Crystal & Symmetry & Case & Theory & V/N [Å³ per atom] & expt. \\
\hline
orthorhombic MgPb$_2$Se$_3$ & Immm, no. 71 & ε$_{biax}$ = +1% in the (001) plane & MACE-MPA-0 (machine-learned potential) & 27.5 & - \\
AgCd2AlSe4 & Cm & - & PBEsol+D3 & 24.7 & - \\
tetragonal TaP & I4$_1$md, no. 109 & uniaxial strain ε = +2% along [001] & LDA & 15.3 & - \\
trigonal TiHf$_4$S$_4$Se$_6$ & P3m1, no. 156 & - & rev-vdW-DF2 & 23.1 & - \\
orthorhombic Ag$_3$RbI$_6$ & Cmmm, no. 65 & - & PBEsol & 35.9 & - \\
low-temperature orthorhombic CuLa$_2$O$_4$ & - & ε$_{biax}$ = -1% in the (001) plane & r2SCAN & 13.5 & unstrained CuLa2O4 (Cmce): volume 13.58 Å³/atom (diffraction) \\
monoclinic GaAlCo$_4$Zr$_4$ & C2/m, no. 12 & - & r2SCAN & 15.7 & - \\
HfGeW2Si2 & Amm2 & - & PET-OMAD-S (machine-learned potential) & 15.3 & - \\
monoclinic RuRbS$_2$ & C2/c, no. 15 & under 6 GPa & PET-OMat-S (machine-learned potential) & 22.7 & - \\
orthorhombic TaLiO$_3$ & Cmcm, no. 63 & - & PBEsol & 14.0 & TaLiO3 (R3c): volume 10.57 Å³/atom (293 K, diffraction) \\
rhombohedral Ni$_2$RuSi$_4$ & R-3m, no. 166 & - & SG4 & 13.2 & - \\
orthorhombic GaIn$_7$P$_2$As$_6$ & Pmm2, no. 25 & ε$_{biax}$ = +2% in the (001) plane & GAM & 29.6 & - \\
tetragonal SnCdCu$_2$Te$_4$ & I-42m, no. 121 & - & AM05 & 30.4 & - \\
Ti4Rh4AsP3 & P-43m & - & HSE06 & 15.7 & - \\
trigonal Sn$_2$TiSc$_3$N$_2$ & P3m1, no. 156 & - & SevenNet-l3i5 (machine-learned potential) & 16.6 & - \\
hexagonal PdCoFe$_2$ & P-6m2, no. 187 & - & PBEsol & 12.1 & - \\
rhombohedral HfVCN & R3m, no. 160 & uniaxial strain ε = +0.75% along [1-100] & r2SCAN & 10.4 & - \\
monoclinic TaZrSc$_2$N$_4$ & P2/m, no. 10 & - & SevenNet-0 (machine-learned potential) & 11.4 & - \\
trigonal MnScCsI$_6$ & P312, no. 149 & - & PBEsol & 45.0 & - \\
ZnInGaSe3Te & P1 & P1 order with 50% unlike pairs & r2SCAN & 27.8 & - \\
tetragonal Pt$_8$Hf & I4/mmm, no. 139 & - & GFN1-xTB (tight binding) & 18.1 & - \\
MgScCuZn & F-43m & - & r2SCAN & 16.7 & - \\
Fe3Ni7 & C2/m & +1.5% biaxial strain in the (001) plane & PET-OMat-S (machine-learned potential) & 11.3 & - \\
Sr2WO4 & I4/mmm & +2% biaxial strain in the (100) plane & MACE-MPA-0 (machine-learned potential) & 15.2 & - \\
rhombohedral TlAgNa$_2$F$_6$ & R3, no. 146 & - & r2SCAN & 14.8 & - \\
orthorhombic Ni$_3$MnFe & Cmcm, no. 63 & - & r2SCAN & 11.6 & - \\
Pt5CuP & P4/mmm & - & optPBE-vdW & 15.4 & - \\
Sb2O2Se & Immm & at 1.5 GPa & PBEsol & 20.2 & - \\
rhombohedral In$_3$Pd$_4$ & R-3, no. 148 & - & HSE06 & 17.2 & - \\
hexagonal Ga$_2$GeN & P6$_3$/mmc, no. 194 & under 12 GPa & r2SCAN & 12.7 & - \\
orthorhombic Mo$_2$W$_3$Ta$_3$ & Cmm2, no. 35 & - & r2SCAN & 16.5 & - \\
trigonal LiTlTiF6 & P312 & biaxially strained by +3% in the (0001) plane & SevenNet-0 (machine-learned potential) & 17.4 & - \\